First-principles data

## PbAl2SnO6 (P4/mmm)
PET-OMat-S (machine-learned potential) results
volume: 11 Å3/atom

## TiWO₅ (Amm2, #38)
BLYP results
volume: 14 Å3/atom

## GeSb2O6 (R3)
GGA-PBEsol results
volume: 13 Å3/atom

## Nb₄S₅Se₃ (P3m1, #156), +2% (0001) biaxial strain
GFN1-xTB (tight binding) results
volume: 17 Å3/atom

## AuCrS₂ (R3̄m, #166)
PET-OMat-S (machine-learned potential) results
volume: 19 Å3/atom
measured: AuCrS2 (R3m): volume = 18.78 Å³/atom (diffraction)

## PdP₂ (C2/c, #15)
PET-OMat-S (machine-learned potential) results
volume: 17 Å3/atom

## Pt₃PdZn₄ (Pmm2, #25)
GGA-PBEsol results
volume: 14 Å3/atom

## ScMnO₃ (R3̄c, #167)
GGA-PBE results
volume: 11 Å3/atom